Calculations on a neutral vacancy on the Ge sublattice in orthorhombic GeSi$_{3}$ in Pmma (32-site supercell, μ_Si at the Si-rich limit) with DFT (LDA) (remark: doubtful: it includes the strain energy of another functional's geometry) yield a ΔE$_{f}$ of 3.62 eV.
Calculations on a nanosheet of WMoTeSe$_{3}$ with PW91 (remark: doubtful: it includes the strain energy of another functional's geometry) yield an E$_{mix}$ (reference: WMoSe$_{4}$ and WMoTe$_{4}$ sheets of the same type) of 9.116 meV per atom.
Calculations on a (311)-oriented cubic magnesium surface in Fm$\bar{3}$m (t$_{film}$ = 8.1 Å) with DFT (PBEsol) yield an average DOS within approximately ±0.2 eV of the Fermi level of 0.484 states/eV per atom.
Calculations on a (11$\bar{2}$0)-oriented rhombohedral cobalt nickel silicide CoNiSi$_{4}$ surface in R$\bar{3}$m (t$_{film}$ = 3.8 Å) with DFT (PBEsol) yield a vacuum work function of 4.73 eV.
With LDA+U, we obtain for orthorhombic strontium zinc nitride Sr$_{2}$ZnN$_{2}$ in Fmmm a volume of 18.0 Å³/atom. As measured, Sr2ZnN2 (I4/mmm) has a volume of 19.24 Å³/atom (diffraction).
Calculations on hexagonal gallium phosphide with HSE06@PBE yield a theoretical E$_{gap}$ of 2.16 eV. In experiments on GaP (wurtzite, P63mc), the band gap is 2.13 eV (nanostructure, 4 K).
Calculations on a (11$\bar{2}$0)-oriented trigonal MgCdSSe surface in P3m1 (t$_{film}$ = 4.2 Å) with DFT (PBEsol) yield a surface energy of 0.39 J/m^2.
Calculations on neutral antisite Se on the S sublattice (site 2 of 3) in a sheet of SnSSe (27-atom simulation cell, with respect to the elemental phases) with PET-OMat-S (machine-learned potential) yield a ΔE$_{f}$ of 0.05 eV.
With BLYP, we obtain for a sheet of 2H-WS2 in P63/mmc (2 layers) a valence band maximum below the vacuum level of 5.13 eV. In the lab, WS2 (R3m) shows an ionisation energy of 5.74 eV (film, 1 layer).
With DFT (PBE), we obtain for tetragonal copper thallium telluride Cu$_{2}$TlTe$_{2}$ in I4/mmm an average DOS within approximately ±0.4 eV of the Fermi level of 0.387 states/eV per atom.
With DFT (PBEsol), we obtain for monoclinic RuNiGeSi in P2$_{1}$ (remark: doubtful: it includes the strain energy of another functional's geometry) a heat of formation of -0.50 eV/atom.
Calculations on cubic Rb$_{2}$KFeF$_{6}$ with DFT (r2SCAN) yield a highest spin magnetic moment among all atomic sites of 4.236 μB.
With DFT (r2SCAN), we obtain for a neutral H interstitial in K6Si2O7 in P21/c (30-atom cell) a cell spin magnetic moment of 1 μB and a highest spin magnetic moment among all atomic sites of 0.075 μB.
With BLYP, we obtain for a (10$\bar{1}$0)-oriented slab of molybdenum phosphide (thickness ~14 Å, As replacing the outermost P atoms) an average DOS within approximately ±0.2 eV of the Fermi level of 0.516 states/eV per atom.
With MS2, we obtain for a (110)-oriented slab of tantalum tetratelluride (thickness ~9 Å, Se replacing the outermost Te atoms) a vacuum work function of 4.21 eV.
Calculations on a (100)-oriented tetragonal hafnium zirconium sulfide HfZrS$_{4}$ surface in I$\bar{4}$m2 (t$_{film}$ = 7.6 Å) with DFT (PBE) yield a surface energy of 0.35 J/m^2.
Calculations on a (100)-oriented tetragonal Li$_{2}$PbGeS$_{4}$ surface in I$\bar{4}$2m (t$_{film}$ = 9.7 Å) with HSE06@PBE yield a valence band maximum below the vacuum level of 6.76 eV.
Calculations on a (110)-oriented zinc-blende aluminum phosphide surface (t$_{film}$ = 3.9 Å) with DFT (PBE) yield a valence band maximum below the vacuum level of 6.05 eV.
With TPSS, we obtain for K2NiF4-type Sr$_{2}$MnO$_{4}$ a highest spin magnetic moment among all atomic sites of 2.529 μB. In experiments on Sr2MnO4 (I4/mmm), the ordered moment is 2.42 μB (K2NiF4 type, for Mn, along c, neutron diffraction).
With DFT (PBEsol), we obtain for monoclinic niobium tungsten vanadium oxide Nb$_{2}$WVO$_{8}$ in P2/m a net spin moment of 0.13 μB per atom.
With hybrid DFT (HSE06), we obtain for a (010)-oriented monoclinic Sn$_{2}$Ge$_{3}$SeTe$_{4}$ surface in Cm (t$_{film}$ = 8.5 Å) (remark: doubtful: the k-mesh, or the interpolation on it, may be too coarse) a theoretical minimum direct energy gap of 0.991 eV.
With DFT (r2SCAN), we obtain for zinc-blende SnGe an average DOS within approximately ±0.4 eV of the Fermi level of 0.043 states/eV per atom.
Calculations on Cd2SSe in P3m1 (under -2.4% of biaxial strain in the (0001) plane) with DFT (PBE) yield an a-axis length of 4.188 Å and a lattice constant c of 7.150 Å.
Calculations on cubic Mg$_{4}$CuAu$_{3}$Sn$_{4}$ intermetallic in P$\bar{4}$3m with DFT (PBE) yield a D$_{calc}$ of 7.604 g/cc, a mean nearest-neighbour distance of 2.734 Å, an a-axis length of 6.446 Å, an average distance from Cu to its 8 nearest neighbors of 2.734 Å and an average distance from Au to its 8 nearest neighbors of 2.812 Å.
With DFT (PBE), we obtain for the (010) surface of In2GaAlAs4 in Cm (6.3 Å film) an EA of 4.58 eV.
With DFT (PBEsol), we obtain for a (11$\bar{2}$0)-oriented slab of aluminum nitride (with a thickness of about 11 Å) a valence band maximum below the vacuum level of 5.84 eV.
With DFT (PBEsol), we obtain for the (110) surface plane of cubic Fe$_{2}$RhCo intermetallic in Fm$\bar{3}$m (t$_{film}$ = 8.2 Å) a surface energy of 2.34 J/m^2.
With PBE+D3(BJ), we obtain for monoclinic cadmium mercury chloride Cd$_{2}$HgCl$_{6}$ in C2/m an avg. interlayer spacing of 5.820 Å.
Calculations on the (0001) surface of Ni2In3 in P-3m1 (10.5 Å film) with PW91 (remark: doubtful: it includes the strain energy of another functional's geometry) yield a surface energy of 0.95 J/m^2.
With DFT (r2SCAN), we obtain for a (10$\bar{1}$1)-oriented ilmenite sodium antimonate surface (t$_{film}$ = 4.5 Å) a valence band maximum below the vacuum level of 6.73 eV.
With r²SCAN+SOC, we obtain for hexagonal tantalum niobium nitride TaNbN$_{2}$ in P$\bar{6}$m2 a DOS(E$_{F}$) of 0.167 states/eV per atom and a mean magnitude of the group velocity on the Fermi surface of 4.506 10⁵ m/s.
With DFT (PBEsol), we obtain for Sb at the Si position (site 2 of 2) in α-silicon nitride in P31c (sublattice concentration 1/12) a cell spin magnetic moment of 1 μB and a highest spin magnetic moment among all atomic sites of 0.141 μB.